Computed values

When tetragonal CSi<sub>3</sub> (P-4m2, No. 115) is calculated with GFN1-xTB (tight binding), the volume per atom is 16.0 A^3/atom.
We ran PBE+D3(BJ) on tetragonal Sr<sub>3</sub>Fe<sub>2</sub>O<sub>5</sub>Br<sub>2</sub> (I4/mmm, No. 139) and found that its volume per atom is 16.4 A^3/atom. Experiment gives it a volume of 16.56 Å³/atom (diffraction).
We ran r²SCAN on trigonal ordered Mg<sub>0.5</sub>Cd<sub>0.5</sub>S (P3m1, No. 156) and found that its volume per atom is 24.0 A^3/atom.
When TaNbC2 (R-3m) (at 5 GPa) is calculated with LDA, the volume per atom is 10.7 A^3/atom.
When AuCuIn2 (P-3m1) is calculated with PBE, the volume per atom is 21.3 A^3/atom.
When rhombohedral ordered Si<sub>2.5</sub>Ge<sub>0.5</sub>C<sub>2</sub> (R3m, No. 160) is calculated with PBEsol, the volume per atom is 12.0 A^3/atom.
We ran r²SCAN on Cu3V2Sb4 (P63/mmc) (-1.5% uniaxial strain along [1-100]) and found that its volume per atom is 18.2 A^3/atom.
When thortveitite-type Mg<sub>2</sub>As<sub>2</sub>O<sub>7</sub> (C2/m, No. 12) ((010) in-plane biaxial strain of -1.5%) is calculated with PET-OMat-S (machine-learned potential), the volume per atom is 12.1 A^3/atom. Experiment gives unstrained Mg2As2O7 (C2/m) a volume of 11.77 Å³/atom (diffraction).